First-principles data

G0W0 with spin-orbit coupling gives Th2GeO6 (space group Ccce, no. 68) a theoretical band gap of 6.73 eV.
r²SCANh predicts that PbBiTe4 (space group R-3m, no. 166) has a theoretical band gap of 0.82 eV.
DD-RSH-CAM with spin-orbit coupling gives BiAsO3 (space group Cc, no. 9) a theoretical band gap of 4.48 eV.
HSE06 hybrid DFT gives Nd2Zr3O9 (space group P-1, no. 2) (remark: 4f levels left out) a theoretical band gap of 5.21 eV.
HSE06 hybrid DFT predicts that La3BiThO4Te (space group Pm) has a theoretical band gap of 0.74 eV.
Experiment gives SiC (4H polytype, P63mc) a band gap of 3.26 eV. HSE06 hybrid DFT gives silicon carbide (space group Pnnm, no. 58) a theoretical band gap of 3.23 eV.
When CuRhO2 (R-3m) is measured, the band gap is 1.9 eV (3-layer polytype, powder, absorption edge in diffuse reflectance). r²SCANh predicts that delafossite CuRhO2 (space group R-3m) has a theoretical band gap of 1.88 eV.
HSE06 hybrid DFT predicts that thallium hexafluorophosphate (space group C2/c, no. 15) has a theoretical band gap of 7.08 eV.